compound, space group, case, measured, method, remark, result
Y2GaSi2, Immm, -, -, PET-MAD-S 1.6 (machine-learned potential), -, bulk modulus B 70 GPa
TeO3, R-3c, "-3% biaxial strain in the (0001) plane, other dimensions held", -, TM, -, "strain energy per atom 16.61 meV per atom; average in-plane normal stress (+ tensile, − compressive) -7.851 GPa"
TaTi2N3, Amm2, -, -, PET-OMAD-S (machine-learned potential), -, formation enthalpy -1.55 eV per atom
AlTaO4, P2/c, -, AlTaO4 (C2/m): volume 11.73 Å³/atom (diffraction), BLYP, -, V/N 10.6 A^3/atom
Ta2RuAl3, P63/mmc, -, -, r2SCAN meta-GGA, -, bulk resistivity at room temperature 60.1 uOhm cm
Mg2CdZnS4, Cm, -, -, DFT (PBEsol), -, formation enthalpy -1.07 eV per atom
famatinite (Cu3SbS4), -, -, "Cu3SbS4 (I-42m): highest zone-centre phonon 340 cm⁻¹ (nanostructure, micro-Raman)", r2SCAN meta-GGA, without LO-TO splitting, maximum zone-center phonon frequency (no LO-TO splitting) 317 cm^-1
SiTiN2O, I4mm, -, -, DFT (PBEsol), -, V/N 12.4 A^3/atom
Cu5SbTe2, I4/mmm, on the lattice of Ni5SbTe2, -, rVV10, -, average nearest-neighbor distance 2.630 angstrom; average distance from the Cu site to its first coordination shell 2.705 angstrom
CaCdSn3O8, Cm, -, -, DFT (PBEsol), -, formation enthalpy -1.86 eV per atom
CuSe, Pmmn, on the lattice of CuTe, -, OFR2, doubtful, average band velocity magnitude at E_F 3.955 10⁵ m/s
Ag2CaSrCl6, R3, -, -, DFT-LDA, -, V/N 24.5 A^3/atom
BaCu2GeS3Se, P1, -1% biaxial strain in the (100) plane, -, r2SCAN meta-GGA, -, V/N 22.8 A^3/atom
ScCuZn2, Fm-3m, -, -, HSE06 hybrid DFT, -, DOS within ~0.2 eV of E_F 0.300 states/eV per atom; average band velocity magnitude at E_F 6.860 10⁵ m/s
MgGeP2O8, C2/m, -, -, DFT (PBEsol), doubtful, directionally averaged hole effective mass (harmonic mean) 1.822 m_e
Mg3Zn3SSe2Te3, Pm, -, -, PBEsol+D3(BJ), -, calculated band gap 1.26 eV
La2MgCd, P4/mmm, -, -, DFT (PBEsol), -, formation enthalpy -0.20 eV per atom
Li2CdI4, Cmmm, -, -, r2SCAN meta-GGA, -, "relative permittivity ε_r (electronic contribution, averaged over directions) 4.167; orientationally averaged refractive index in the long-wavelength limit 2.041"
InGa3NAs3, Pm, +2% biaxial strain in the (010) plane, -, r2SCAN+D3(BJ), -, "DOS within ~0.2 eV of E_F 0.046 states/eV per atom; strain energy per atom 9.161 meV per atom; average in-plane normal stress (+ tensile, − compressive) 3.509 GPa"
In2GaAlSb4, P-4m2, -, -, DFT (PBEsol), -, bulk modulus B 46 GPa
PdAgC2, R-3m, -, -, HSE06 hybrid DFT, -, formation enthalpy 1.88 eV per atom
MgSn2S2Se, I4/mmm, -, -, MGGAC, -, directionally averaged hole effective mass (harmonic mean) 0.227 m_e; median energy of optical excitations 3.548 eV
AuNiO2, P63/mmc, -, -, HSE12s, doubtful, V/N 11.5 A^3/atom
BaTiO3, R-3, -, BaTiO3 (R3m): volume 12.85 Å³/atom (diffraction), DFT (PBEsol), -, V/N 14.0 A^3/atom
SnZn4Te2Se3, Cm, -, -, HSE06 hybrid DFT, -, calculated E_g (direct) 2.059 eV
FrLiMgTeSe, C2221, -, -, r2SCAN+SOC, -, directionally averaged hole effective mass (harmonic mean) 1.766 m_e
Hf2Ti2O, P4/mmm, on the lattice of Hf2Zr2O, -, PBEsol+DMFT, -, maximum long-time d-shell magnetic moment in the paramagnetic phase 0.209 μ_B; largest equal-time local magnetic moment of any d shell 1.629 μ_B; quasi-particle mass in units of the bare band mass 1.176
TaNb2Si3C6, P3m1, -, -, r2SCAN meta-GGA, -, ρ 5.914 g/cc; average nearest-neighbor distance 1.962 angstrom; a 3.204 angstrom; unit-cell edge length c 16.52 angstrom; avg. NN distance at the Nb site (4 neighbors) 2.078 angstrom
Mn3FeNi2, P4/mmm, +3% biaxial strain in the (110) plane, -, PBEsol+DMFT, -, maximum long-time d-shell magnetic moment in the paramagnetic phase 3.625 μ_B; largest equal-time local magnetic moment of any d shell 3.759 μ_B
TaNb2Mo5, I4/mmm, -0.5% biaxial strain in the (001) plane, -, r2SCAN meta-GGA, -, lowest q = 0 optical phonon frequency ν_opt (minus sign if imaginary) 129.5 cm^-1
GeSi2, P-3m1, +0.5% biaxial strain in the (0001) plane, -, HSE06 hybrid DFT, -, calculated band gap 1.09 eV
NiAl, P63/mmc, -, "NiAl (CsCl structure, Pm-3m): band gap 0 eV (metallic, no gap)", DFT-LDA, -, calculated band gap 0.00 eV